Simulation summary

Experiment gives C6H10INO2 (P-1) at ambient pressure a volume of 10.57 Å³/atom (293 K, diffraction). When C6H10INO2 (P-1) (at 4 GPa) is calculated with PET-OMat-S+D3(BJ) (machine-learned potential) (remark: doubtful: the cell isn't fully relaxed), the volume is 8 Å^3/atom.
When Ca2Ir4InGe3 (P-4m2) (-1.2% uniaxial strain along [001]) is calculated with HSE06, the volume is 19 Å^3/atom.
We ran r²SCAN on SrPdPb3 (I4mm) and found that its volume is 29 Å^3/atom.
We ran PBEsol on Pt2Ge2TeSe (P21) (-1% uniaxial strain along [010]) and found that its volume is 19 Å^3/atom.
When Ca2CoPtN (P4/mmm) is calculated with HSEsol, the volume is 17 Å^3/atom.
We ran PET-MAD-S 1.6 (machine-learned potential) on Hf2ZrTiO8 (Pm) (+3% uniaxial strain along [001]) and found that its volume is 19 Å^3/atom.
When TaNbC2 (P-6m2) (at 5 GPa) is calculated with PET-OMAD-S (machine-learned potential), the volume is 11 Å^3/atom.
In the lab, BaMg2 (P63/mmc) shows a volume of 34.16 Å³/atom (diffraction). We ran BEEF-vdW on BaMg2 (C2/c) and found that its volume is 36 Å^3/atom.
Experimentally, Mn4N (Pm-3m) has a volume of 11.57 Å³/atom (diffraction). We ran MACE-MPA-0 (machine-learned potential) on tetramanganese nitride (Pm-3m) and found that its volume is 10 Å^3/atom.
We ran r²SCAN on ScFe2AlO6 (P4/mmm) and found that its volume is 10 Å^3/atom.
Measurements on TaIr3 (Pm-3m) find a volume of 14.67 Å³/atom (diffraction). When TaIr3 (I4/mmm) is calculated with optB88-vdW, the volume is 15 Å^3/atom.
We ran r2SCAN+rVV10 on PdSeBr (C2/m) and found that its volume is 24 Å^3/atom.
When Ge2Si2C (Imm2) is calculated with PBEsol, the volume is 17 Å^3/atom.
We ran r2SCAN+SOC on LiMgLa2Ru2Si4 (C222) (+3% biaxial strain in the (001) plane) and found that its volume is 19 Å^3/atom.
We ran PBEsol on La3TiSb5 (P63/mcm) (-3% uniaxial strain along [11-20]) and found that its volume is 26 Å^3/atom.
We ran r²SCAN on CoPdO3 (R3c) and found that its volume is 10 Å^3/atom.
We ran HSE06 on TaWIr3Co3 (Amm2) (at 20 GPa) (remark: doubtful) and found that its volume is 13 Å^3/atom.
Experiment gives unstrained CePt (Cmcm) a volume of 23.78 Å³/atom (diffraction). We ran PET-OMat-S (machine-learned potential) on CePt (Cmcm) (+1.2% uniaxial strain along [100]) and found that its volume is 24 Å^3/atom.
We ran MACE-MPA-0 (machine-learned potential) on CrRh4 (I4/m) (-3% biaxial strain in the (001) plane) and found that its volume is 13 Å^3/atom.
When CoIr4Zn (P4/mmm) is calculated with rVV10, the volume is 14 Å^3/atom.
When Pd3Ga (Pm-3m) is calculated with r²SCAN, the volume is 15 Å^3/atom.
When YRu3Si2 (P6/mmm) (-2% biaxial strain in the (10-10) plane) is calculated with PET-MAD-S 1.6 (machine-learned potential), the volume is 16 Å^3/atom.
We ran r2SCAN+D4 on cesium hexabromobismuthate(III) (Fm-3m) and found that its volume is 47 Å^3/atom.
In experiments on unstrained CoSn2 (I4/mcm), the volume is 18.42 Å³/atom (diffraction). When cobalt distannide (I4/mcm) (-0.75% uniaxial strain along [001]) is calculated with PBEsol, the volume is 18 Å^3/atom.
We ran PBEsol on LiMgNiPb (F-43m) and found that its volume is 16 Å^3/atom.
Experiment gives unstrained FeAl (Pm-3m) a volume of 12.32 Å³/atom (diffraction). When B2 iron monoaluminide (-0.8% biaxial strain in the (111) plane) is calculated with r²SCAN (remark: doubtful: the cell's symmetry or starting geometry may have kept it from a lower structure), the volume is 13 Å^3/atom.
We ran r²SCAN on HfIrSb (P-42m) and found that its volume is 21 Å^3/atom.
We ran PET-OMAD-S (machine-learned potential) on SrZnIn (C2/m) and found that its volume is 26 Å^3/atom.
We ran PET-OMat-S (machine-learned potential) on VCrNi12In2 (I4/mmm) and found that its volume is 12 Å^3/atom.
When Sc4As2Se3 (C2/m) is calculated with r²SCAN, the volume is 23 Å^3/atom.
When V3Se (I-42m) (+1.5% uniaxial strain along [001]) is calculated with r²SCAN, the volume is 14 Å^3/atom.
When La2Ag3Sn6 (I4mm) is calculated with PBEsol, the volume is 25 Å^3/atom.